At the DFT (r2SCAN) level, BaGaGe (space group P-6m2, no. 187) shows a formation energy of -0.64 eV/atom.
At the r2SCAN+rVV10 level, YAlSe$_3$ (space group Pnma, no. 62) shows a density of 4.09 g/cm³, an energy above competing phases of 20 meV/atom and a cohesive energy of 4.81 eV/atom.
According to DFT (r2SCAN), post-perovskite NaZnF3 (space group Cmcm) has a formation energy of -2.76 eV/atom. When NaZnF3 (Pnma) is measured, the formation enthalpy is -1344 kJ/mol (powder, 298 K, solution calorimetry in nitric acid).
According to DFT (r2SCAN), SrCoAsF (space group P4/nmm, no. 129) has a formation energy of -1.99 eV/atom.
According to DFT (PBE), Cs$_2$LaInF$_6$ (space group Fm-3m, no. 225) has a volume of 25.0 Å³/atom.
At the DFT (PBE) level, KVTe$_2$ (space group P2$_1$/m, no. 11) shows a density of 4.86 g/cm³, an energy above competing phases of 6 meV/atom and a cohesive energy of 3.36 eV/atom.
At the DFT (r2SCAN) level, SrMnCrO4 (space group P21/m) shows a largest atomic moment of 3.25 μB, a magnetisation of 0.00 T and a lead of parallel spins over the best other order of -46.5 meV per magnetic atom.
According to hybrid DFT (HSE06), Cs$_2$TiF$_6$ (space group Fm-3m, no. 225) has a calculated band gap of 7.43 eV.
According to DFT (r2SCAN), InAl$_3$O$_3$N$_2$ (space group P6$_3$mc, no. 186) has a volume of 10.7 Å³/atom.
According to DFT (r2SCAN), ScTaO$_4$ (space group Cmmm, no. 65) has a formation energy of -3.43 eV/atom.
At the DFT (PBE) level, MgHfO$_3$ (space group Pnma, no. 62) shows a density of 7.20 g/cm³, an energy above competing phases of 87 meV/atom and a cohesive energy of 6.52 eV/atom.
At the DFT (r2SCAN) level, Ta2CoNi2 (space group I4/mmm) shows a magnetic moment of 0.00 μB/atom.
According to DFT (r2SCAN), Gd$_3$Mg$_5$Tl$_4$ (space group P2/m, no. 10) has a formation energy of -0.27 eV/atom.
According to DFT (PBE), Cs$_3$CuF$_6$ (space group Fm-3m, no. 225) has a calculated least direct gap of 1.37 eV.
According to hybrid DFT (HSE06), InTa$_3$O$_9$ (space group C2, no. 5) has a volume of 12.1 Å³/atom.
According to r2SCAN+U, with Eu²⁺ and U = 5 eV, Eu$_2$IF$_3$ (space group P6$_3$/mmc, no. 194) has a position of the lowest empty 4f level by r2SCAN+U of 12.2 eV and a position of the highest filled 4f level by r2SCAN+U of 1.4 eV.